Computed values

We ran r²SCAN on Nb2Co3Al3 [P4mm] (+0.75% uniaxial strain along [110]) and found that its mean atomic volume is 13.7 Å³/atom.
We ran MACE-MPA-0 (machine-learned potential) on Eu2In6Cd [P-3m1] and found that its mean atomic volume is 27.6 Å³/atom.
When rutile-type O₂Ru ((110) biaxial strain, ε = -0.5%) is calculated with MS-B86bl, the mean atomic volume is 10.5 Å³/atom. In experiments on unstrained O2Ru (P42/mnm), the volume is 10.45 Å³/atom (diffraction).
We ran PBEsol on In₃ScZr₂ [Cmmm] and found that its mean atomic volume is 21.3 Å³/atom.